First-principles data

* Co3Ni2Ge2Si3 (space group Cmmm): r2SCAN+rVV10 density of states within about 0.2 eV of the Fermi level 0.326 states/eV per atom, spin polarisation near the Fermi level 6.70 %, largest spin moment on one atom 0.862 μB
* Mg2YCAs (space group P4mm): PET-OMAD-S (machine-learned potential) shear modulus (Hill average) 52.41 GPa, Young's modulus (Hill average) 127.5 GPa, elastic constant C11 176.0 GPa, elastic constant C12 43.80 GPa, elastic constant C13 51.38 GPa, elastic constant C33 77.99 GPa
* Mg4Se3S (space group Pm-3m), [001]–[110] shear strain: +2.4%: GLLB-SC calculated band gap 3.9 eV
* L12 YIn3: PBEsol lattice constant a 4.552 Å, density 7.630 g/cm³, mean distance to the nearest neighbour 3.219 Å [experiment: a = 4.6 Å (diffraction)]